LAK gives ordered Hf$_{0.5}$Zr$_{0.5}$O$_{2}$ (Cmmm) (+2% uniaxial strain along [001]) a cell volume per atom of 13.0 A^3/atom.
PET-OMat-S (machine-learned potential) predicts that ZrNiSi2 (Pmn21) (-3% uniaxial strain along [001]) has a cell volume per atom of 14.3 A^3/atom.
DFT-PBEsol gives the Ag-Au compound AgAu$_{2}$ (Cmmm) a cell volume per atom of 17.3 A^3/atom.
DFT-PBEsol predicts that yttrium hexaboride (Pm$\bar{3}$m) has a cell volume per atom of 9.7 A^3/atom.
Measurements on ZrN (Fm-3m) find a volume of 11.99 Å³/atom (diffraction). DFT-PBE gives cubic zirconium nitride a cell volume per atom of 12.1 A^3/atom.
When Mg2Si (Fm-3m) is measured, the volume is 21.22 Å³/atom (diffraction). r2SCAN+D3(BJ) gives cubic magnesium silicide a cell volume per atom of 20.7 A^3/atom.
PBE+D3(BJ) gives GeSiC2 (P-6m2) (+0.5% uniaxial strain along [0001]) a cell volume per atom of 14.5 A^3/atom.
Measurements on Ni3Fe (Pm-3m) at ambient pressure find a volume of 11.14 Å³/atom (diffraction). DFT-PBEsol gives the Ni-Fe compound Ni$_{3}$Fe (R$\bar{3}$m) (at 12 GPa) a cell volume per atom of 10.0 A^3/atom.
DFT-PBE gives CuAu-ordered AlGaN2 (P-4m2) a cell volume per atom of 11.2 A^3/atom.
MACE-MPA-0 (machine-learned potential) gives In2AlGaPAs3 (R3m) a cell volume per atom of 25.7 A^3/atom.
DFT-PBEsol gives ordered Hf$_{0.5}$Zr$_{0.5}$WMo (Imm2) (at 9 GPa) a cell volume per atom of 17.2 A^3/atom.
DFT-PBEsol predicts that the strontium palladium oxide SrPdO$_{2}$ (P4/mmm) has a cell volume per atom of 13.9 A^3/atom.
DFT-PBEsol gives GeSi5N8 (Pm) (-1.2% uniaxial strain along [001]) a cell volume per atom of 10.7 A^3/atom.
Experimentally, MnF2 (P42/mnm) has a volume of 13.10 Å³/atom (diffraction). DFT-PBEsol gives rutile-type manganese(II) fluoride a cell volume per atom of 13.1 A^3/atom.
DFT-PBE gives ordered Hf$_{0.5}$Ti$_{0.5}$SnO$_{4}$ (P3m1) (+1% uniaxial strain along [0001]) a cell volume per atom of 28.6 A^3/atom.
DFT-PBE gives Ba$_{2}$CoS$_{2}$Br$_{2}$ (I4/mmm) (no spin) a cell volume per atom of 27.3 A^3/atom.
DFT-PBEsol predicts that the Fe-Pt-Pd compound Fe$_{2}$PtPd (Cmmm) has a cell volume per atom of 13.4 A^3/atom.
CHGNet 0.3.0+D3(BJ) (machine-learned potential) predicts that zinc-blende SiGe (F-43m) has a cell volume per atom of 21.2 A^3/atom.
DFT-PBE gives the molybdenum zirconium nitride MoZrN$_{2}$ (P4/mmm) a cell volume per atom of 11.2 A^3/atom.
DFT-PBE predicts that the cadmium aluminum tin oxide CdAl$_{2}$SnO$_{6}$ (P$\bar{6}$m2) (at 9 GPa) has a cell volume per atom of 11.8 A^3/atom.
DFT (r2SCAN) gives PbGe$_{2}$SeTe$_{2}$ (P3m1) a cell volume per atom of 28.6 A^3/atom.
Measurements on CsO3Cl (R3m) find a volume of 19.67 Å³/atom (298 K, diffraction). MACE-MPA-0 (machine-learned potential) gives CsO3Cl (Pnma) a cell volume per atom of 24.0 A^3/atom.
SevenNet-l3i5 (machine-learned potential) gives ordered Hg$_{0.5}$Zn$_{0.5}$O (R3m) a cell volume per atom of 15.2 A^3/atom.
DFT-PBE predicts that NaLaHfTiO$_{6}$ (F$\bar{4}$3m) has a cell volume per atom of 12.8 A^3/atom.
DFT-PBEsol predicts that the yttrium scandium indium nitride YSc$_{2}$InN$_{4}$ (I$\bar{4}$m2) (+0.8% uniaxial strain along [110]) has a cell volume per atom of 12.4 A^3/atom.
PET-MAD-S 1.6 (machine-learned potential) predicts that LaNiLi (P-62m) (-2.4% uniaxial strain along [0001]) has a cell volume per atom of 20.1 A^3/atom.
EAM (force field) predicts that the Ti-Mo-Al compound TiMoAl$_{4}$ (Amm2) (-2% biaxial strain in the (010) plane) (remark: doubtful: it relaxed to a cell whose proportions differ from the given one's by over 8%) has a cell volume per atom of 16.9 A^3/atom.
DFT-PBE predicts that ordered In$_{0.5}$Ga$_{0.5}$Bi (P4/mmm) (+4.5% biaxial strain in the (001) plane) has a cell volume per atom of 29.5 A^3/atom.
MEAM (force field) gives the Ti-V compound TiV (R$\bar{3}$m) a cell volume per atom of 16.4 A^3/atom.
DFT (r2SCAN) predicts that Pt$_{5}$PdGe$_{2}$Si (Amm2) (at 6 GPa) has a cell volume per atom of 14.7 A^3/atom.
rigid-ion Morse (force field) gives ordered Sn$_{0.5}$Si$_{0.5}$O$_{2}$ (P2) (-2.4% biaxial strain in the (100) plane) a cell volume per atom of 14.3 A^3/atom.
DFT (r2SCAN) gives the lanthanum scandium aluminum oxide La$_{2}$ScAlO$_{6}$ (P$\bar{6}$m2) a cell volume per atom of 14.3 A^3/atom.